Calculated properties

Y2CrN in R-3m, biaxially strained by -1.5% in the (0001) plane / HSE (remark: without LO-TO splitting) / highest optical phonon frequency at Γ 381 cm^-1
Li3Sn in Fm-3m, pressure: 3 GPa / PET-OMAD-S (machine-learned potential) (remark: without LO-TO splitting) / highest optical phonon frequency at Γ 392 cm^-1
ScAl4N5 in I4/m / GGA-PBEsol / calculated band gap Eg 2.18 eV [expt.: Al0.8Sc0.2N (alloy, P63mc): band gap 5.0 eV (film, absorption edge from spectroscopic ellipsometry)]
SiGe3C4 in Pm / r²SCAN / mass density 4.011 g cm⁻³ / mean nearest-neighbour distance 1.730 Å / unit-cell edge length a 6.632 Å / unit cell dimension b 2.767 Å / c-axis lattice parameter 6.694 Å / β (conventional cell) 97.78 deg